DFT results

HgGaTe2 [I4/mcm] by optB86b-vdW => volume 28.1 Å³/atom
monoclinic MnFe$_3$PtNi$_3$ [Cm] by DFT (PBEsol) (remark: not the ground state) => volume 11.5 Å³/atom
cubic KFeTa$_2$O$_6$ [Fm$\bar{3}$m] by r2SCAN meta-GGA (remark: not the ground state) => volume 12.5 Å³/atom
monoclinic LuCoGaO$_4$ [Cm] by CHGNet 0.3.0 (machine-learned potential) => volume 12.2 Å³/atom
n-decane (C$_{10}$H$_{22}$), at 1 gigapascals by HSE06+D3 => volume 6.9 Å³/atom; vs experiment: C10H22 (P-1) at ambient pressure: volume = 7.93 Å³/atom (150 K, diffraction)
AlAsS2 [P2/c], at 6 GPa by DFT (PBEsol) => volume 17.8 Å³/atom
Pt4Au2Ag3 [C2/m] by EAM (force field) => volume 15.6 Å³/atom
hexagonal CsScS$_2$ [P6$_3$/mmc] by PET-OMAD-S (machine-learned potential) => volume 24.7 Å³/atom
monoclinic Nb$_3$VAs$_4$Te$_4$ [C2], at 6 gigapascals by SevenNet-l3i5 (machine-learned potential) => volume 19.8 Å³/atom
Ti2CrRu [Fm-3m] by r2SCAN meta-GGA => volume 14.6 Å³/atom
rhombohedral Ti$_2$Zn$_3$Rh$_3$ [R$\bar{3}$m] by PET-OMat-S (machine-learned potential) => volume 14.5 Å³/atom
cubic Cs$_2$PbHgCl$_6$ [Fm$\bar{3}$m], -3.6% [111] uniaxial strain by r2SCAN meta-GGA => volume 32.8 Å³/atom
POI3 [Pmn21], +0.5% uniaxial strain along [001] by r2SCAN+D3(BJ) => volume 37.8 Å³/atom
orthorhombic Ti$_2$W$_2$Co$_2$NiPt [Cmmm], (001) biaxial strain, ε = -1% by SevenNet-0 (machine-learned potential) => volume 13.6 Å³/atom
cubic GeHfO$_3$ [Pm$\bar{3}$m] by DFT (PBEsol) => volume 13.4 Å³/atom
tetragonal CuTi$_2$Sb$_3$ [P$\bar{4}$m2] by r2SCAN meta-GGA => volume 19.8 Å³/atom; vs experiment: volume = 22.18 Å³/atom (diffraction)
B11 TiAu [P4/nmm], (110) biaxial strain, ε = +1.5% by TM => volume 16.9 Å³/atom; vs experiment: unstrained TiAu (Pm-3m): volume = 17.23 Å³/atom (diffraction)
AsCl3 [R-3] by DFT-LDA => volume 24.6 Å³/atom
tetragonal BaIrPb [P4/nmm] by OFR2 => volume 28.6 Å³/atom
hexagonal Sc$_6$ZnS$_2$ [P$\bar{6}$] by r2SCAN meta-GGA => volume 19.0 Å³/atom
trigonal ordered In$_{0.625}$Ga$_{0.375}$Se [P3m1], +2% [11$\bar{2}$0] uniaxial strain by r2SCAN+D3(BJ) => volume 27.9 Å³/atom
tetragonal PtCu$_2$Al [P4/mmm] by DFT (PBEsol) => volume 12.9 Å³/atom
tetragonal ZrMnGe [I4/mmm], +2.25% [001] uniaxial strain by DFT (PBEsol) => volume 16.1 Å³/atom
trigonal TlNiAlF$_6$ [P312], (0001) biaxial strain, ε = +1.2% by DFT (PBEsol) => volume 15.4 Å³/atom
tetragonal ScCrC$_2$ [P4/nmm] by HSE06 hybrid DFT => volume 10.2 Å³/atom
BeNaAgSiSe4 [C2] by HSE06 hybrid DFT => volume 23.1 Å³/atom
cubic Mg$_2$Sc$_6$O [Fm$\bar{3}$m], (110) biaxial strain, ε = -3% by r2SCAN meta-GGA => volume 20.0 Å³/atom
Mg3Se2S [Pm] by PET-OMAD-S (machine-learned potential) => volume 24.9 Å³/atom
rhombohedral Pd$_3$Te$_8$ [R$\bar{3}$], +2.4% [0001] uniaxial strain by PET-OMAD-S (machine-learned potential) => volume 24.8 Å³/atom
orthorhombic HfV$_3$Mo$_2$Ge$_4$ [Amm2] by r2SCAN meta-GGA => volume 15.2 Å³/atom
Ag1 La2 Sm1 [I4/mmm] by r2SCAN meta-GGA (remark: not the ground state) => volume 33.2 Å³/atom
monoclinic In$_2$Si$_2$O$_7$ [P2$_1$/c] by MACE-MPA-0 (machine-learned potential) => volume 12.3 Å³/atom; vs experiment: In2Si2O7 (C2/m): volume = 11.89 Å³/atom (300 K, diffraction)